{"formula": "SnPbGe₂", "sg": "Pmn2₁", "case": "(100) slab, 8.8 Å film", "xc": "LDA", "remark": "doubtful: it includes the strain energy of another functional's geometry", "surface energy per unit area [J/m2]": 0.8}
{"formula": "ordered InAs₀.₂₅Sb₀.₇₅", "sg": "P4̄m2", "case": "neutral V_As, 32-atom cell, from the pure elements", "xc": "SevenNet-l3i5 (machine-learned potential)", "E_form [eV]": 1.8}
{"formula": "scheelite HfGeO₄", "case": "neutral V_O, 24-atom cell", "xc": "PBE", "maximum host-atom displacement [angstrom]": 0.348}
{"formula": "ordered Sn₀.₃₇₅Si₀.₁₂₅Ge₀.₅", "sg": "P4̄3m", "xc": "PBE", "density of states N(E) averaged over approximately EF ± 0.4 eV [states/eV per atom]": 0.070, "energy of mixing ΔE_mix (reference states: SiGe and SnGe, both in space group F4̄3m) [meV/atom]": 31.54}
{"formula": "TiNiSi₂", "sg": "P4/mmm", "case": "neutral V_Ti, 32-atom cell", "xc": "LDA", "density of states N(E) averaged over approximately EF ± 0.4 eV [states/eV per atom]": 0.500}
{"formula": "Sc4SeS5", "case": "neutral S vacancy (site 3 of 5) in a sheet, 30-atom cell", "xc": "r2SCAN+D3(BJ)-ATM", "remark": "doubtful", "EA [eV]": 5.0}
{"formula": "HfSiC₂", "case": "(112̄0)-oriented slab, about 10 Å thick (on the ordered crystal's own axes)", "xc": "r2SCAN", "ionisation energy [eV]": 3.8}
{"formula": "KAuS", "sg": "Cmcm", "case": "(100) slab, 15.7 Å film", "xc": "r2SCAN", "EA [eV]": 2.1}
{"formula": "ordered FeSe₀.₅Te₀.₅", "sg": "Pmmn", "case": "(100) slab, 7.8 Å film", "xc": "PBEsol", "remark": "doubtful", "density of states N(E) averaged over approximately EF ± 0.2 eV [states/eV per atom]": 1.129}
{"formula": "1T-HfS2", "sg": "P-3m1", "case": "sheet, 1 layer", "xc": "LDA", "calculated bandgap energy [eV]": 1.1, "lab value": "bulk HfS2 (P-3m1): band gap = 1.96 eV"}
{"formula": "LaY", "sg": "P3m1", "case": "(112̄0) slab, 7.4 Å film", "xc": "PBE", "work function Φ [eV]": 2.8}
{"formula": "rutile TiO₂", "case": "(001) slab, 5.9 Å film", "xc": "PBEsol", "ionisation energy [eV]": 6.9, "lab value": "ionisation energy = 7.57 eV (single crystal, (001) face, UPS work function plus XPS valence-band edge)"}
{"formula": "CoAl₅", "case": "(001)-oriented slab, about 13 Å thick ({111} on the underlying cubic axes), with Fe for the outermost Al", "xc": "PBEsol", "mean distance to the closest neighbouring atom [angstrom]": 2.456, "thickness between the outermost atoms [angstrom]": 10.63, "distance from a substituted site to the nearest host atom in the film [angstrom]": 2.420}
{"formula": "Cd4SSe3", "sg": "Cm", "case": "(010) surface, 10.6 Å film", "xc": "PBEsol", "mean distance to the closest neighbouring atom [angstrom]": 2.547, "height difference between the highest and lowest nuclei in the film [angstrom]": 8.966, "shortest nearest-neighbor distance [angstrom]": 2.440}
{"formula": "rhombohedral perovskite CsGeBr₃", "case": "(112̄0) slab, 12.0 Å film", "xc": "PBE", "EA [eV]": 3.5}
{"formula": "W₂MoS₄Se₂", "case": "2D slab", "xc": "WC", "remark": "doubtful: it includes the strain energy of another functional's geometry", "E_f [eV atom⁻¹]": -0.8}